- TiCoS₂ in P3̄1m, no. 162: PBEsol (remark: doubtful) atomic volume 13.7 Å3/atom
- BaSrCdP₂ in Cmc2₁, no. 36, on the lattice of BaSrZnP2: HSE06 calculated bandgap energy 1.62 eV
- NiSn in P2₁/m, no. 11, on the lattice of CuSn: HSE06 lowest zone-center optical phonon frequency (negative if imaginary) -37.24 cm-1
- ordered In₀.₅Al₀.₅P₀.₇₅As₀.₂₅ in R3m, no. 160, +1% uniaxial strain along [0001]: r2SCAN mean transverse normal strain -0.216 %
- ZrSe2 in P63mc, on the lattice of TiSe2: LDA calculated bandgap energy 0.00 eV [experiment: unstrained ZrSe2 (P-3m1): band gap 1.18 eV]
- ordered CdS₀.₇₅Se₀.₂₅ in P4̄m2, no. 115: r²SCAN+D3(BJ) lowest zone-center optical phonon frequency (negative if imaginary) 38.96 cm-1, mean high-frequency relative permittivity 5.738, zero-frequency electronic refractive index (directional average) 2.396 [experiment: CdS0.75Se0.25 (alloy, P63mc): refractive index 2.32 (film, transmission)]
- RuCu₂Al₃ in P3̄m1, no. 164: mBEEF N(E) within ~0.2 eV of E_F 0.293 states/eV per atom
- YScPdPt in Amm2: HSE06 (remark: doubtful: it includes the strain energy of another functional's geometry) E_f -1.20 eV atom⁻¹
- CaO, -2% biaxial strain in the (110) plane: r2SCAN lowest zone-center optical phonon frequency (negative if imaginary) 293.8 cm-1
- Ir₅Ru₃ in P4/mmm, no. 123: HSE06 (remark: without LO-TO splitting) highest optical phonon frequency at Γ 252 cm-1
- Sc₃Sb₂Se in Immm, no. 71: vdW-DF-cx N(E) within ~0.2 eV of E_F 0.393 states/eV per atom
- CuO in P4₂/mmc, no. 131, +3% biaxial strain in the (100) plane: HSE06 lowest zone-center optical phonon frequency (negative if imaginary) 162.4 cm-1
- Hf₂W₃Mn in R3̄m, no. 166, on the lattice of Hf2Cr3Mn: r2SCAN average nearest-neighbor distance 2.619 angstrom, mean distance d_avg of the 6 nearest atoms from the W site 2.481 angstrom
- Rb₂BaThS₄ in P2/m, no. 10: r2SCAN (remark: without LO-TO splitting) highest optical phonon frequency at Γ 278 cm-1
- CoSi2 in I4/mcm, at 6 GPa: HSE06 (remark: without LO-TO splitting) highest optical phonon frequency at Γ 468 cm-1
- CaBiSbTiO₆ in R3, no. 146: rev-vdW-DF2+U electron band mass 1.38 m_e